Computed values

compound; symmetry; system; theory; remark; result; experiment
Cs4Au6S5; P31m; -; PBEsol; -; mean atomic volume 32.4 Å3/atom; volume = 32.04 Å³/atom (diffraction)
SrSe; Fm-3m; lattice parameters set to SrTe values; PBEsol; without LO-TO splitting; highest Γ-point phonon frequency 80 cm-1; unstrained SrSe (Fm-3m): zone-centre TO phonon = 141 cm⁻¹
cubic Laves phase LuFe2; -; ↑↓↑↓ spin stacking of (001) planes; PBEsol; -; "density of states within about 0.2 eV of the Fermi energy 1.610 states/eV per atom; largest local magnetic moment (spin contribution) 1.401 Bohr magnetons; ΔE relative to the FM-initialized calculation 169.9 meV per Fe atom"; LuFe2 (Fd-3m): ordered moment = 1.7 μB (for Fe, by neutron diffraction)
spinel FeCr2S4; -; at 2 GPa; vdW-DF-cx; -; net magnetization 0.29 μB per atom; FeCr2S4 (normal spinel, Fd-3m) at ambient pressure: saturation moment per atom = 0.2686 μB (single crystal, 4.2 K, SQUID magnetometry)